Simulation summary

HfRu5 (space group F-43m); DFT (PBE); volume: 15.5 Å³ per atom
SnTiSe4 (space group No. 164); DFT-LDA; DOS near EF (about ±0.4 eV): 0.298 states/eV per atom
silicon(IV) oxide (space group No. 15); BKS (force field) (remark: doubtful: it relaxed to a cell whose proportions differ from the given one's by over 8%); volume: 13.2 Å³ per atom [experimental value: volume = 17.22 Å³/atom (diffraction)]
aluminium (space group No. 225); MACE-MPA-0 (machine-learned potential); Hill-averaged shear modulus GH: 27.56 GPa; VRH-averaged elastic modulus E: 74.33 GPa; c11: 115.0 GPa; c12: 65.07 GPa; c44: 29.42 GPa; Poisson's ratio νH in the Hill approximation: 0.348 [experimental value: shear modulus = 26 GPa (bulk), Young's modulus = 70 GPa (fcc), C11 = 108 GPa (fcc), C12 = 62.2 GPa (cubic, single crystal), C44 = 28.3 GPa (at room temperature, on a single crystal), Poisson's ratio = 0.33 (cast)]
BAl2P2As (space group No. 44); DFT (PBEsol) (remark: without LO-TO splitting); top zone-centre optical mode: 615 cm^-1
HgZnSnSe2S2 (space group No. 5); DFT (PBEsol); formation energy from the elements: -0.40 eV per atom
RbNaHI (space group No. 99), uniaxial [001] strain of -1%; DFT (PBE); calculated direct gap Eg,dir: 3.613 eV
La2FeScO6 (space group No. 123); vdW-DF-C09 (remark: doubtful: it includes the strain energy of another functional's geometry); formation energy from the elements: -3.29 eV per atom
TlInTi2S6 (space group Pmm2), on the lattice of TlGaTi2S6; DFT (PBEsol); ⟨dNN⟩: 2.392 Å; average of the 4 shortest interatomic distances from the In site: 2.494 Å
ordered Zr1.5Ti0.5N (space group No. 74), atomic ordering with Ima2 symmetry; PET-MAD-S 1.6 (machine-learned potential); formation energy from the elements: -1.40 eV per atom
ordered K0.75Rb0.25F (space group No. 65); DFT (PBE); volume: 20.8 Å³ per atom
NbMoAs2 (space group No. 187); PET-OMat-S (machine-learned potential); volume: 17.0 Å³ per atom
Fe6CoNi (space group No. 38); SCAN; DOS near EF (about ±0.2 eV): 0.362 states/eV per atom; spin polarization ratio near the Fermi energy: -20.59 %; maximum spin magnetic moment on a single atom: 2.841 Bohr magnetons
Ac2ZnSn (space group Fm-3m), -0.5% biaxial strain in the (001) plane; DFT (PBEsol); volume: 30.7 Å³ per atom
Pt2Al3 (space group No. 164), under biaxial strain of -2.4% in the (0001) plane; DFT (PBE); volume: 15.8 Å³ per atom
Al3PAs2 (space group No. 119); GW (G0W0@PBE); calculated energy band gap: 2.07 eV
Pt5CoAl6 (space group Cmmm); r2SCAN meta-GGA (remark: doubtful: it relaxed to a cell whose proportions differ from the given one's by over 8%); volume: 14.0 Å³ per atom
h-MgO (space group P63/mmc); DFT (PBEsol); εs: 7.4 [experimental value: MgO (Fm-3m): static permittivity = 9.6 (298 K)]
Fe7Co6Ni (space group P2/m); revPBE; net magnetic moment μ: 2.23 Bohr magnetons per atom
Ta8C5 (space group No. 166), uniaxial [0001] strain of -1.5%; DFT (PBE); cell length a: 6.280 Å; lattice constant c: 15.02 Å; ρ_calc: 14.64 g/cm3; ⟨dNN⟩: 2.186 Å; d_min(C–first shell): 2.180 Å; longest C–neighbour distance in the first coordination sphere: 2.206 Å
PtNi5 (space group Cmmm), -1% uniaxial strain along [001]; BLYP; DOS near EF (about ±0.2 eV): 1.612 states/eV per atom; spin polarization ratio near the Fermi energy: -76.65 %; maximum spin magnetic moment on a single atom: 0.679 Bohr magnetons
PtTeSe (space group No. 156); PBE+D3(BJ); volume: 21.7 Å³ per atom
LaAl6 (space group No. 221); WC; calculated energy band gap: 0.00 eV
Ni2H (space group No. 166), uniaxial [0001] strain of -0.5%; DFT-LDA; DOS near EF (about ±0.2 eV): 1.177 states/eV per atom; average band velocity magnitude at EF: 2.126 10⁵ m/s; spin polarization ratio near the Fermi energy: -43.06 %; maximum spin magnetic moment on a single atom: 0.185 Bohr magnetons
Cs2HgPBr6 (space group No. 123); SevenNet-l3i5 (machine-learned potential); Hill-averaged shear modulus GH: 11.32 GPa; VRH-averaged elastic modulus E: 29.40 GPa; c11: 52.89 GPa; c12: 19.44 GPa; c13: 12.22 GPa; c33: 33.75 GPa
BaCaSi4 (space group P2/m), +1% uniaxial strain along [010]; DFT (PBE); cell length a: 5.195 Å; unit-cell edge length b: 4.043 Å; lattice constant c: 6.848 Å; ρ_calc: 3.346 g/cm3; ⟨dNN⟩: 2.657 Å; d_min(Si–first shell): 2.394 Å
ordered AuBr0.5I0.5 (space group No. 160); DFT (PBEsol); ρ_calc: 8.048 g/cm3; lattice constant c: 21.87 Å; average of the 4 shortest interatomic distances from the Au site: 2.721 Å
Al2CS (space group R3m), +1% uniaxial strain along [1-100]; GW (G0W0@PBEsol); calculated direct gap Eg,dir: 2.623 eV
AsGaSe2Te (space group Cm); rev-vdW-DF2; ρ_calc: 5.871 g/cm3; ⟨dNN⟩: 2.657 Å; cell length a: 18.95 Å; unit-cell edge length b: 3.857 Å; lattice constant c: 6.710 Å; β (conventional cell): 97.03 °
Ba2PbTiO6 (space group Pmm2), -3.6% uniaxial strain along [100]; DFT (PBEsol) (remark: doubtful: two programs disagree under PBEsol); directionally averaged hole effective mass (harmonic mean): 2.449 m0
SnSi3Ge4 (space group R3m), -2.4% biaxial strain in the (10-10) plane; SevenNet-0 (machine-learned potential); volume: 23.0 Å³ per atom
indium(II) selenide, ultrathin sheet, uniaxially strained in-plane by -0.8%, normal to a shortest lattice vector; SevenNet-0 (machine-learned potential); strain energy: 0.241 meV/atom; uniaxial membrane stress (negative in compression): -0.267 N/m